Simulation summary

monoclinic wolframite-type CuO4W, +1% (010) biaxial strain by HSE06 (remark: not the ground state) → largest spin moment on one atom 0.789 μB, energy relative to the unstrained cell 1.375 meV/atom [expt.: unstrained CuO4W (P-1): ordered moment 0.67 μB (for Cu)]
tetragonal ordered Mo0.625W0.375 (P4/mmm, tetragonal), in the Ta5W3 lattice by HSE06 → density of states within about 0.2 eV of the Fermi level 0.426 states/eV per atom